Computed values

- Mg4 O7 Zn3 [No. 139]: DFT-PBEsol volume per atom 9.5 Å³/atom
- AgAlSe2 [R-3m]: DSH calculated lowest direct band-gap energy E_dir 2.330 eV; vs experiment: AgAlSe2 (I-42d): band gap 2.55 eV